Calculated properties

According to PBE, BiPb (P-6m2) has a volume of 32.0 Å³/atom. According to PET-OMAD-S (machine-learned potential), PtTaSi2 (P4/mmm) has a volume of 14.3 Å³/atom. At the SCAN level, MoLaGe3 (P63/mmc) shows a volume of 19.5 Å³/atom. At the PBE level, In4Al2P3As3 (Pmm2) shows a volume of 25.9 Å³/atom. At the GFN1-xTB (tight binding) level, 6H-SiC (P63mc) (+1.6% biaxial strain in the (0001) plane) shows a volume of 11.6 Å³/atom. In experiments on unstrained SiC (6-layer polytype, P63mc), the volume is 10.36 Å³/atom (diffraction). At the PBEsol level, Ti2NbMoO8 (C2/m) (-3% biaxial strain in the (010) plane) shows a volume of 10.6 Å³/atom. At the rVV10 level, LuSiGeNbO8 (I-4m2) shows a volume of 11.7 Å³/atom. At the PBEsol level, SrPbCrNbO6 (F-43m) shows a volume of 12.1 Å³/atom.